DFT results

In experiments on SnO2 (P42/mnm), the formation enthalpy is -580.7 kJ/mol, or -2.006 eV/atom (tetragonal, 298 K). GGA-PBE gives rutile SnO2 (space group P42/mnm) a ΔE_f of -1.6 eV per atom.
GGA-PBEsol gives Al₃B₅As₈ (space group Pm) (remark: doubtful: it includes the strain energy of another functional's geometry) a ΔE_f of 0.1 eV per atom.
PBEsol+D3(BJ) gives KLiH₂O₂ (space group C2) (remark: doubtful: it relaxed to a cell whose proportions differ from the given one's by over 8%) a ΔE_f of -1.4 eV per atom.
GGA-PBE gives SnSi5 (space group I-4m2) a ΔE_f of 0.1 eV per atom.
r²SCAN gives NaLiNb₂O₆ (space group R3) (remark: doubtful: it includes the strain energy of another functional's geometry) a ΔE_f of -2.8 eV per atom.
PET-OMat-S (machine-learned potential) gives A15 Cr₃Pt (initial symmetry P42/mmc) a ΔE_f of 0.0 eV per atom.
SevenNet-0 (machine-learned potential) predicts that FeCoNi2Si8 (space group Cm) has a ΔE_f of -0.4 eV per atom.
r²SCAN gives TlScTe₂ (space group P4/mmm) (remark: doubtful: it includes the strain energy of another functional's geometry) a ΔE_f of -0.5 eV per atom.
r²SCAN+rVV10+SOC gives a two-dimensional crystal of molybdenum ditelluride a ΔE_f of -0.2 eV per atom.
GGA-PBEsol predicts that Ag₅CuSn₂ (space group Pmm2) (remark: doubtful: it includes the strain energy of another functional's geometry) has a ΔE_f of 0.0 eV per atom.
Experiment gives Mo2N (I41/amd) a formation enthalpy of -69.61 kJ/mol (powder, 298 K, combustion calorimetry). PW91 predicts that tetragonal dimolybdenum nitride (remark: doubtful: it includes the strain energy of another functional's geometry) has a ΔE_f of -0.4 eV per atom.
Measurements on WO2 (P21/c) find a formation enthalpy of -570 kJ/mol, or -1.97 eV/atom (298 K). GGA-PBE gives rutile tungsten dioxide (space group P4₂/mnm) a ΔE_f of -1.9 eV per atom.
GGA-PBEsol predicts that ordered GaP₀.₅Sb₀.₅ (space group R3m) has a ΔE_f of -0.2 eV per atom.
MACE-MPA-0 (machine-learned potential) gives PtNi₃Ga₄ (space group R3) a ΔE_f of -0.5 eV per atom.
MACE-MPA-0 (machine-learned potential) gives Sc₂GaAlS₅O (space group Cm) a ΔE_f of -1.6 eV per atom.
GGA-PBE predicts that HfVN₂ (space group P4/mmm) (remark: doubtful: it includes the strain energy of another functional's geometry) has a ΔE_f of -1.3 eV per atom.